DFT results

crystal  space group  system  method  remark  result  expt.
Ti2MoGeSi5  C2  -  PET-MAD-S 1.6 (machine-learned potential)  -  lowest zone-center optical phonon frequency (negative if imaginary) 156.5 cm-1  -
hexagonal titanium nitride  P6_3/mmc, No. 194  starting model isostructural with NiAs  MACE-MPA-0 (machine-learned potential)  -  mean atomic volume 10 Å³ per atom  TiN (Fm-3m): volume = 9.51 Å³/atom (diffraction)
trigonal ordered Sc0.25Al0.75N  P3m1, No. 156  (0001) biaxial strain, ε = +0.5%  PBEsol  -  mean atomic volume 11 Å³ per atom  -
BaSrAl4  Imm2  -  r2SCAN+D3(BJ)+SOC  -  mean atomic volume 26 Å³ per atom  -
monoclinic Zr2As2O  C2/m, No. 12  -  MACE-MPA-0 (machine-learned potential)  without LO-TO splitting  highest-frequency Γ mode without LO–TO splitting 490 cm-1  -
rhombohedral GaAg2Sr  R-3m, No. 166  -  PET-OMAD-S (machine-learned potential)  -  modulus of rigidity (Hill average) 20.73 GPa; Hill-averaged Young's modulus 53.74 GPa; Voigt-Reuss-Hill Poisson ratio ν_VRH 0.296; longitudinal acoustic velocity (polycrystalline average) 3.296 km/s; speed of sound (shear waves, polycrystal) 1.773 km/s; θD from the mean sound velocity 205.8 K  -
tetragonal Ni2TiB2  I4/mmm, No. 139  -  r²SCAN  -  c-axis resistivity–mean free path product 6.030 10⁻¹⁶ Ω m²  -
rhombohedral LiCsS  R-3m, No. 166  -  PBEsol  -  heat of formation -1.1 eV atom⁻¹  -